First-principles data

[DFT (PBEsol)] monoclinic RbCdClBr2 (space group P21/m, no. 11): Voigt–Reuss–Hill shear modulus = 7.32 GPa, E_Hill = 19.26 GPa, ν (Hill average) = 0.315, speed of sound (longitudinal, polycrystalline) = 2.560 km s⁻¹, transverse sound velocity vt of the polycrystalline aggregate = 1.331 km s⁻¹
[HISS] tetragonal Au2AgAl (space group P4/mmm, no. 123) (remark: without LO-TO splitting): maximum zone-center phonon frequency (no LO-TO splitting) = 244 1/cm
[r2SCAN meta-GGA] rhombohedral Mg3Sc2 (space group R-3m, no. 166): density = 2.277 g/cm^3, ⟨dNN⟩ = 3.210 Å, lattice parameter a = 3.220 Å, c-axis lattice parameter = 39.67 Å, average distance from the Sc site to its 12 nearest neighbors = 3.228 Å
[MACE-MPA-0 (machine-learned potential)] monoclinic CaCu2Sn2 (space group C2/m, no. 12), -1% uniaxial strain along [001]: lowest zone-center optical phonon frequency (negative if imaginary) = 80.20 1/cm
[DFT (PBEsol)] CaBeZn2S4 (space group P3m1) (remark: without LO-TO splitting): maximum zone-center phonon frequency (no LO-TO splitting) = 585 1/cm
[DFT (PBEsol)] cubic perovskite BaCrO3 (remark: not the ground state): lowest zone-center optical phonon frequency (negative if imaginary) = -132.7 1/cm
[DFT (PBEsol)] hexagonal CsBrF2 (space group P63/mmc, no. 194): average volume per atom = 30.8 Å³ per atom
[HSE06 hybrid DFT] monoclinic NaAlS2 (space group C2/c, no. 15): average volume per atom = 22.7 Å³ per atom
[PBEsol+SOC] cubic Cu3Ga (space group Fm-3m, no. 225): calculated bandgap energy = 0.00 eV
[r2SCAN meta-GGA] TlAsSe2 (space group R3m): formation enthalpy = -0.23 eV per atom
[PET-MAD-S 1.6 (machine-learned potential)] trigonal Ga2AlN2As (space group P3m1, no. 156) (remark: without LO-TO splitting): maximum zone-center phonon frequency (no LO-TO splitting) = 724 1/cm
[LC-ωPBE] anhydrite (anhydrous calcium sulfate), +1.6% uniaxial strain along [100]: calculated minimum direct energy gap = 14.33 eV
[r2SCAN meta-GGA] tetragonal Ti2V2Ir (space group I4/mmm, no. 139): average volume per atom = 14.5 Å³ per atom
[HSE06 hybrid DFT] rhombohedral Pt5Zn3 (space group R-3m, no. 166): electronic density of states near the Fermi level (within about 0.2 eV) = 0.357 states/eV per atom
[DFT (PBEsol)] rhombohedral Sr2RhZn (space group R3m, no. 160) (remark: without LO-TO splitting): maximum zone-center phonon frequency (no LO-TO splitting) = 218 1/cm
[DFT (PBEsol)] orthorhombic Ga5AsSb4 (space group Imm2, no. 44): bulk modulus B = 54 GPa
[DFT (PBEsol)] tetragonal AgInTe2 (silver indium ditelluride) (space group P-4m2, no. 115) (remark: without LO-TO splitting): maximum zone-center phonon frequency (no LO-TO splitting) = 171 1/cm; vs expt.: AgInTe2 (I-42d): highest zone-centre phonon = 168 cm⁻¹ (far-infrared reflectivity)
[r2SCAN meta-GGA] trigonal CoAuIn3 (space group P3m1, no. 156), at 6 GPa: volumetric strain = -4.998 %
[DFT-LDA] tetragonal Ir4GeSi (space group P4mm, no. 99): average volume per atom = 14.5 Å³ per atom
[r2SCAN meta-GGA] Mg3Zn2Ag3 (space group P-62m): density = 6.177 g/cm^3, ⟨dNN⟩ = 2.734 Å, lattice parameter a = 7.045 Å, c-axis lattice parameter = 3.297 Å, average distance from the Zn site to its 11 nearest neighbors = 2.837 Å
[r2SCAN meta-GGA] tetragonal FrRb2TaO4 (space group I-42m, no. 121), -2% biaxial strain in the (001) plane: average volume per atom = 23.8 Å³ per atom
[HSE06 hybrid DFT] Sr2MgS3 (space group P-3m1): formation enthalpy = -2.02 eV per atom
[HISS+SOC] orthorhombic Mg3MoN4 (space group Pmn21, no. 31): calculated bandgap energy = 5.00 eV
[N12] monoclinic InAl2AsPSb (space group C2, no. 5): Voigt–Reuss–Hill shear modulus = 34.59 GPa, E_Hill = 88.33 GPa, max. Γ phonon freq. (computed cell) = 402.2 1/cm, mixing energy relative to InAl2P2Sb and InAl2As2Sb in the Imm2 structure = 0.769 meV/atom, ν (Hill average) = 0.277, HV (empirical estimate) = 5.224 GPa